Computed values

WC predicts that mercury replacing indium in H2InCrO4 (space group Pm) (1 in 4) has a net spin moment of the cell of 11 μB and a largest spin moment on one atom of 2.643 μB.

DFT-r2SCAN predicts that lead replacing titanium (site 1 of 3) in hafnium titanium nitride (HfTi5N6) (space group P-1) (1 in 15) has a lattice constant a of 3.081 Å, a lattice constant b of 6.148 Å, a lattice constant c of 6.886 Å, a mean distance from the doped site to its 6 nearest neighbours of 2.351 Å and a change in volume per atom of 4.075 %.

DFT-r2SCAN gives a (101) film of WSi2 (about 9 Å thick, with As for the outermost Si) a work function of 4.65 eV.

As measured, MnGaGe (P4/nmm) has an ordered moment of 1.66 μB (Cu2Sb type, for Mn, M(I) site). DFT (LDA) predicts that manganese gallium germanide (MnGaGe) (space group P4/nmm) has a density of states within about 0.2 eV of the Fermi level of 0.718 states/eV per atom, a spin polarisation near the Fermi level of -53.09 % and a largest spin moment on one atom of 1.754 μB.

DFT-PBE gives sodium bismuth oxide (NaBiO2) (space group P21/m) a shortest distance between two atoms of 2.153 Å.

Experimentally, bulk NiAl3 (Pnma) has a band gap of 0 eV (metallic, no gap). DFT-PBE predicts that the (010) surface plane of NiAl3 intermetallic (space group P21/m) (4.3 Å film) has a theoretical band gap of 0.00 eV.

When IrSi (Pnma) is measured, the work function is 5.08 eV (photoemission in UHV). DFT (LDA) predicts that the (001) surface of MnP-type IrSi (space group Pnma) (12.6 Å film) has a work function of 4.93 eV.

HSE06@PBE gives the (010) surface plane of cesium indium arsenide (Cs6InAs3) (space group P21/m) (6.5 Å film) a theoretical band gap of 0.72 eV.

DFT-PBE gives MoSi7C8 (space group R3m) a formation energy of -0.13 eV per atom.

PET-OMat-S (machine-learned potential) predicts that MoSi2C3(010) surface (space group Imm2) (4.8 Å film) has a surface energy of 1.66 J/m².

DFT-r2SCAN predicts that Cu substituting for Ir in NiIrSi2 (space group Pmn21) (12.5% Cu) has a lattice constant a of 3.380 Å, a lattice constant b of 5.288 Å, a lattice constant c of 5.898 Å, a mean distance from the doped site to its 10 nearest neighbours of 2.554 Å and a change in volume per atom of -0.779 %.

rev-vdW-DF2 predicts that an atomically thin sheet of SnSSe (space group P63mc) (2 layers) (remark: doubtful) has an ionization energy of 6.58 eV.